willemite-II Si₃N₄ [I4̄3d, no. 220], +1.5% biaxial strain in the (111) plane
functional: r²SCAN
average electronic part of the relative permittivity: 4.462
experimental value: unstrained Si3N4 (amorphous): electronic permittivity 4.2

Sb₂Se₂Te [R3̄m, no. 166], -2% biaxial strain in the (0001) plane
functional: r2SCAN+rVV10
total energy per atom referenced to zero strain: 6.715 meV atom⁻¹
⟨σ∥⟩ (tension positive): -1.883 GPa

cadmium zinc selenide CdZnSe₂ [P3m1, no. 156]
functional: AM05
calculated min. direct gap: 0.857 eV
experimental value: CdZnSe2 (alloy, F-43m): band gap 2.1 eV (experimental value quoted from Adachi's 2009 compilation)

zirconium vanadium carbide ZrVC₂ [R3̄m, no. 166], on the lattice of ZrTaC2
functional: PBEsol
average DOS within approximately ±0.2 eV of the Fermi level: 0.508 states/eV per atom
⟨vF⟩: 3.611 10⁵ m/s
unscreened plasma energy averaged over polarisation directions: 4.161 eV
unscreened plasma energy in the basal plane: 3.944 eV
intraband plasma frequency ωp (E ∥ c): 4.565 eV
ρ × λ (directional average): 11.89 10⁻¹⁶ Ω m²